Computed values

[rev-vdW-DF2] MoTiPdS6 (Cm, monoclinic), As-on-S substitution (site 4 of 6), 1 in 18: DOS within ~0.4 eV of E_F = 0.275 states/eV per atom
[DFT-PBEsol] WNb (100) surface (Cmmm, orthorhombic), 11.2 Å film: surface formation energy = 3.7 J m⁻²
[PW91] Sc5AlN6 (C2/m), (100) surface, 13.4 Å film: electron affinity = 3.3 eV
[DFT-PBE] BiCdO2Br (P2_1/m, monoclinic), neutral vacant Cd site, 30-atom cell: calculated largest eigenvalue gap in the neighborhood of the Fermi level = 2.411 eV, calculated electronic gap between occupied and empty levels = 0.256 eV [expt.: BiCdO2Br (alloy, I4/mmm): band gap 2.76 eV (nanostructure, diffuse reflectance)]
[DFT (LDA)] beta-silicon nitride (0001) surface, 4.4 Å film (remark: doubtful: it includes the strain energy of another functional's geometry): surface formation energy = 3.4 J m⁻² [expt.: Si3N4 (phase not stated): mean surface energy 1.8 J/m² (powder, clean, not oxidised)]
[HSE06@PBE] CdGeI4 (Pm, monoclinic), two-dimensional (2D) nanosheet, 3 layers: calculated lowest direct bandgap = 3.073 eV
[PBE+D3(BJ)] Al4PAs2Sb (R3m), Ge substituting for Sb, 1 in 4 (remark: doubtful: the moment doesn't fit the electron count, so bands are partly filled on this k-mesh): net spin magnetisation per cell = 0.555 μB, max. atomic spin moment m_s = 0.043 μB
[DFT-PBEsol] ZnBeS2 (R3m, rhombohedral): calculated band gap = 2.7 eV
[DFT (r2SCAN)] Ga5As3Sb2 (Cm, monoclinic), neutral vacant Sb site (site 2 of 2), 30-atom cell, from the pure elements (remark: doubtful: it includes the strain energy of another functional's geometry): E_f = 3.0 eV
[DFT-PBEsol] antiperovskite PbCa3O: volume per atom = 22 Å^3/atom [expt.: volume 22.77 Å³/atom (diffraction)]
[DFT-PBEsol] AlBN2 (010) surface (Cm, monoclinic), 4.0 Å film: surface formation energy = 2.8 J m⁻²
[DFT-PBE] CrCl3 (chromium trichloride), two-dimensional (2D) nanosheet: ionisation energy = 6.5 eV
[DFT-PBEsol] SnSi2Ge3 (11-20) surface (P3m1, trigonal), 6.1 Å film, hydrogen-capped: ionisation energy = 4.7 eV
[DFT-PBE] ZrHf2S3Se3, neutral Zr-on-Hf antisite defect (next to 5 S and 1 Se) in a sheet, 27-atom cell, from the pure elements (remark: doubtful: it includes the strain energy of another functional's geometry): E_f = 0.2 eV
[RPBE] NaKSb2O6 (R3, rhombohedral): G_VRH = 23.89 GPa, E_VRH = 57.78 GPa, highest phonon frequency at q = 0 for the cell used in the calculation = 600.0 1/cm, E_mix (ref. NaSbO3 and KSbO3, both R-3) = 10.28 meV/atom, ν_H = 0.209, longitudinal wave velocity of the polycrystalline aggregate = 4.012 km/s
[DFT (r2SCAN)] Ta4NbN5 (P-6m2), neutral H interstitial, 40-atom cell: maximum host-atom displacement = 0.051 Å
[WC] cubic indium(III) nitride (110) surface, 7.1 Å film: electron affinity = 4.7 eV [expt.: InN (P63mc): electron affinity 5.8 eV]
[DFT (LDA)] ZrNCl (R-3m), sheet, 1 layer: direction-averaged hole mass m_h (harmonic mean) = 3.594 mₑ
[DFT (r2SCAN)] VNbHf6N8 (P2/m, monoclinic): DOS within ~0.4 eV of E_F = 0.299 states/eV per atom, spin polarization ratio near the Fermi energy = 2.05 %, max. atomic spin moment m_s = 1.947 μB
[PET-OMat-S+D3(BJ) (machine-learned potential)] SnZrS4 (P2/m, monoclinic): G_VRH = 22.75 GPa, E_VRH = 57.35 GPa, ν_H = 0.260
[DFT (LDA)] NdLaB8C4 (I4/mmm, tetragonal) (remark: not the ground state): net spin moment = 0.2 μB/atom
[PET-OMAD-S (machine-learned potential)] Al3ZnC3 (R3m, rhombohedral), neutral vacant C site (next to 3 Al and 3 Zn), 28-atom cell, from the pure elements: E_f = -1.3 eV
[DFT (LDA)] InGaO3 (R3c), neutral Ga vacancy, 40-atom cell, from the pure elements (remark: doubtful: it includes the strain energy of another functional's geometry): E_f = 9.2 eV
[DFT (LDA)] AlBNSb (R3m), (11-20) surface, 8.5 Å film: DOS within ~0.2 eV of E_F = 0.117 states/eV per atom